Simulation summary

Formula & Space group & System & lab value & Method & Remark & Result \\
\hline
barium aluminum tantalate & Fm-3m & neutral vacancy on the Ba sublattice (V_Ba), simulation box of 40 atoms & - & DFT (PBEsol) & doubtful: the moment doesn't fit the electron count, so bands are partly filled on this k-mesh & total spin moment ms of the cell 0.667 Bohr magnetons; maximum local spin moment 0.028 Bohr magnetons \\
Sc4AlN5 & C2/m & - & - & DFT (PBE) & - & shortest nearest-neighbor distance 2.148 angstrom \\
Mg2Zn3O5 & R3m & Cd atom occupying a Zn lattice site (Cd_Zn) (site 2 of 3), 1 in every 9 substituted & - & DFT (PBE) & - & ΔE_sub 1.0 eV \\
SnS & Pnma & (010) surface, 8.0 Å film & - & DFT (PBE) & doubtful: it includes the strain energy of another functional's geometry & surface formation energy 0.3 J/m2 \\
HfTi2 & P-3m1 & neutral vacancy on the Ti sublattice (V_Ti) (next to 3 Hf and 9 Ti), supercell of 24 atoms, under titanium-rich conditions & - & DFT (PBEsol) & - & E_form 2.1 eV \\
ScTaPb2Ge2 & C2 & - & - & PW91 & doubtful: it includes the strain energy of another functional's geometry & alloy formation enthalpy from the F222 parent compounds ScTaGe4 and ScTaPb4 89.10 meV/atom \\
(001) calcium wolframate surface & I41/a & d_slab = 8.6 Å & - & DFT (PBE) & - & electron affinity χ 3.7 eV \\
(100) Pd2GeSi surface & Pmn21 & d_slab = 6.9 Å & - & DFT (r2SCAN) & - & work function Φ 4.6 eV \\
YNbSi4 & Amm2 & neutral vacancy on the Y sublattice (V_Y), simulation box of 30 atoms & - & DFT (PBE) & - & electronic DOS in a window of about ±0.4 eV centered on the Fermi energy 0.320 states/eV per atom \\
Ga5AlPAs5 & Pm & - & - & PBE0 & - & calculated largest energy gap near the Fermi level 2.108 eV; calculated energy gap between occupied and unoccupied states 2.108 eV \\
(110) thorium disilicide surface & I41/amd & d_slab = 7.2 Å & - & r²SCAN+SOC & - & work function Φ 3.8 eV \\
Ta2Si & I4/mcm & As substituting for Si, 1 in 8 & - & DFT (r2SCAN) & - & lattice parameter a 6.163 angstrom; c 5.082 angstrom; ⟨d⟩ from the doped site to its 10 NNs 2.644 angstrom; volumetric strain based on volume per atom 0.488 % \\
(100) InAlO3 surface & C2/m & d_slab = 18.9 Å & - & PBE0@PBE & - & ionisation energy 8.2 eV \\
TaNbSe3 & P21/m & - & - & PET-MAD-S 1.6 (machine-learned potential) & - & V/N 21 Å³ per atom \\
CaZn2P2 & P-3m1 & - & a = 4.038, c = 6.836 Å (trigonal P-3m1 Zintl phase, powder X-ray diffraction refinement) & DFT (r2SCAN) & - & lattice parameter a 4.012 angstrom; c 6.819 angstrom; ρ 4.066 g/cc; average nearest-neighbor distance 2.524 angstrom; shortest nearest-neighbor distance 2.421 angstrom \\
InGaNAs & P3m1 & (11-20) surface, 5.6 Å film & - & revPBE+D3(BJ) & - & calculated band gap 0.3 eV \\
In3Al2P4As & R3m & - & - & PBEsol+D3(BJ) & - & hole effective mass (harmonic mean over directions) 0.220 m0 \\
(001) rock-salt zirconium(III) nitride surface & - & d_slab = 18.2 Å & ZrN (Fm-3m): work function 3.9 eV & optB88-vdW & - & work function Φ 2.6 eV \\
(11-20) beta-tellurium(VI) oxide surface & - & d_slab = 7.6 Å & - & PBE+D4 & - & electron affinity χ 8.3 eV \\
(11-20) KMgAs surface & P63mc & d_slab = 6.7 Å & - & revPBE+D3 & - & calculated band gap 0.9 eV \\
(11-20) rhombohedral tetraaluminium tricarbide surface & - & d_slab = 8.3 Å & - & DFT (PBEsol) & - & surface formation energy 2.0 J/m2 \\
wurtzite aluminium nitride & - & with +2.4% equibiaxial strain applied parallel to (0001) & unstrained AlN (P63mc): a = 3.112, c = 4.982 Å (300 K) & DFT (PBEsol) & - & lattice parameter a 3.189 angstrom; c 4.905 angstrom \\
GaAlP2 & P3m1 & neutral vacancy on the Ga sublattice (V_Ga) (site 1 of 3), simulation box of 36 atoms & - & DFT-LDA & - & average outward displacement of the defect's nearest neighbors -0.222 angstrom; greatest distance moved by any host atom 0.248 angstrom \\
(110) zinc-blende aluminium arsenide surface & - & d_slab = 14.1 Å & AlAs (F-43m): ionisation energy 6 eV & HSE06@PBE & - & ionisation energy 5.7 eV \\
CoNiCu & I4mm & - & - & DFT (PBE) & - & electronic DOS in a window of about ±0.2 eV centered on the Fermi energy 0.844 states/eV per atom; average Fermi velocity 3.337 10⁵ m/s; spin polarization ratio near the Fermi energy -63.39 %; maximum local spin moment 1.664 Bohr magnetons \\
(010) Al6P2As3Sb surface & Cm & d_slab = 18.2 Å & - & SCAN & - & electron affinity χ 3.7 eV \\
orthorhombic GeS & Pnma & sheet, 3 layers & bulk GeS (Pnma): smallest direct gap 1.59 eV (single crystal, 295 K, photoreflectance) & DFT-LDA & - & calculated minimum vertical band gap 1.272 eV \\
Co2ZrSi2 & Fmmm & - & - & SevenNet-0 (machine-learned potential) & - & V/N 14 Å³ per atom \\
(11-20) NiCo2Si6 surface & P-3m1 & d_slab = 5.6 Å & - & DFT (r2SCAN) & - & surface formation energy 1.9 J/m2 \\
(110) alpha-caesium chloride surface & Pm-3m & d_slab = 14.4 Å & bulk CsCl (Pm-3m): band gap 8.3 eV & revPBE & - & calculated minimum vertical band gap 4.432 eV \\
Ge3Sn & C2/m & - & - & DFT (PBEsol) & - & V/N 26 Å³ per atom \\
WMoS4 & P-6m2 & Sc atom occupying a W lattice site (Sc_W), 1 in every 4 substituted & - & vdW-DF-C09 & doubtful: it includes the strain energy of another functional's geometry & ΔE_sub 0.2 eV \\